{"compound": "KCuSe", "space_group": "P63/mmc", "method": "r²SCAN", "E_form [eV per atom]": -0.81}
{"compound": "In2GaAlP4", "space_group": "P3m1", "method": "PBEsol+SOC", "V/N [Å^3/atom]": 22.8}
{"compound": "NiCoAg₁₀", "space_group": "I4/mmm", "method": "PET-OMat-S (machine-learned potential)", "remark": "without LO-TO splitting", "highest phonon wavenumber at q = 0 (without LO–TO splitting) [cm⁻¹]": 196}
{"compound": "VPd2Ag", "space_group": "Fmmm", "method": "GGA-PBEsol", "longitudinal wave velocity of the polycrystalline aggregate [km s⁻¹]": 5.143, "transverse elastic wave velocity in the polycrystal [km s⁻¹]": 2.667, "Debye temperature derived from elastic moduli [K]": 363.3}
{"compound": "CuV₃", "space_group": "Cmmm", "system": "with the lattice vectors of V₃Pd", "method": "HSE", "N(E) within ~0.2 eV of EF [states/eV per atom]": 0.757, "avg. Fermi velocity vF [10⁵ m/s]": 3.525}
{"compound": "Y₄Se₃O₄", "space_group": "Amm2", "method": "DFT-LDA", "remark": "doubtful: the k-mesh, or the interpolation on it, may be too coarse", "calculated electronic band gap [eV]": 0.97}
{"compound": "Li₄K₂AsSb", "space_group": "Pmm2", "method": "GGA-PBEsol", "unit-cell parameter a [Å]": 4.584, "cell length b [Å]": 6.787, "unit-cell parameter c [Å]": 6.395, "mass per unit volume [g/cm^3]": 2.526, "nearest-neighbor distance averaged over all atoms [Å]": 2.801}
{"compound": "AlCsSe₂", "space_group": "Ama2", "system": "with the lattice vectors of CsAlTe₂", "method": "LDA+SOC", "calculated electronic band gap [eV]": 2.07}
{"compound": "AuNaF₄", "space_group": "I4/mcm", "method": "GGA-PBEsol", "lowest zone-center optical phonon frequency (negative if imaginary) [cm⁻¹]": 52.73}
{"compound": "TaMo5", "space_group": "Cmmm", "method": "GGA-PBEsol", "lowest zone-center optical phonon frequency (negative if imaginary) [cm⁻¹]": 132.2}
{"compound": "SnHf₄C₂As", "space_group": "P6̄m2", "method": "MACE-MPA-0 (machine-learned potential)", "remark": "without LO-TO splitting", "highest phonon wavenumber at q = 0 (without LO–TO splitting) [cm⁻¹]": 424}
{"compound": "LiSrZnF6", "space_group": "P312", "system": "+0.75% biaxial strain in the (0001) plane", "method": "rSCAN", "N(E) within ~0.2 eV of EF [states/eV per atom]": 1.049}
{"compound": "CuRuNbMo", "space_group": "P2/m", "method": "r²SCAN", "V/N [Å^3/atom]": 14.6}
{"compound": "V₃Ge₂Sn", "space_group": "P3m1", "method": "GGA-PBEsol", "remark": "doubtful", "net magnetic moment μ [μB per atom]": 0.30}
{"compound": "RbGeSbI₆", "space_group": "P312", "method": "GGA-PBEsol", "elastic constant C13 [GPa]": 7.82, "elastic constant C33 [GPa]": 6.62, "elastic constant C44 [GPa]": 4.36, "isotropic Poisson ratio (VRH)": 0.333, "longitudinal wave velocity of the polycrystalline aggregate [km s⁻¹]": 1.762, "transverse elastic wave velocity in the polycrystal [km s⁻¹]": 0.881}
{"compound": "stannite CdAg₂GeSe₄", "method": "PBE0", "calculated electronic band gap [eV]": 1.51}
{"compound": "GaIn₅AsPSb₄", "space_group": "Cm", "system": "ε_[100] = +1%, uniaxial", "method": "DFT-LDA", "V/N [Å^3/atom]": 30.2}
{"compound": "MoNbSe₃Te", "space_group": "P3m1", "system": "-3% biaxial strain in (0001), no Poisson relaxation", "method": "r²SCAN", "N(E) within ~0.2 eV of EF [states/eV per atom]": 0.524}
{"compound": "Fr2ZnF5", "space_group": "P4/mmm", "system": "-2% uniaxial strain along [110]", "method": "GGA-PBEsol", "remark": "doubtful: the average over energy may be far from the value at the Fermi level itself, and can even change the other way", "N(E) within ~0.2 eV of EF [states/eV per atom]": 0.888}
{"compound": "InZn₂Ti₃", "space_group": "P4/mmm", "method": "DFT-LDA", "N(E) within ~0.2 eV of EF [states/eV per atom]": 1.071}
{"compound": "α-Sn", "space_group": "Fd-3m", "system": "+1.2% biaxial strain in the (001) plane", "method": "r²SCAN", "V/N [Å^3/atom]": 35.9, "measured": "unstrained Sn (Fd-3m): volume = 34.19 Å³/atom (diffraction)"}
{"compound": "PtLi₂K₂O₄", "space_group": "C2/m", "system": "ε_[001] = +0.5%, uniaxial", "method": "HSE", "distance from O to its farthest first-shell neighbor [Å]": 2.066, "mean ε_trans [%]": -0.128}
{"compound": "chi-Co₃W", "system": "biaxial ε∥ = +1.5%, (101̄0) plane", "method": "optB88-vdW", "calculated electronic band gap [eV]": 0.00}
{"compound": "Cd₂Cs₂SSe₂", "space_group": "C2/m", "method": "r²SCAN+SOC", "calculated Eg^dir [eV]": 1.802}